Simulation summary

crystal, symmetry, system, experiment, theory, cell volume per atom [Å³ per atom]
cinnabar-type HgSe, P3221, +1.5% biaxial strain in the (11-20) plane, unstrained HgSe (F-43m): volume = 28.15 Å³/atom (diffraction), HSE06+D3(BJ), 25.4
orthorhombic Ni5Zr, Cmmm, uniaxial strain ∥ [010]: +1.6%, -, r2SCAN+SOC, 12.1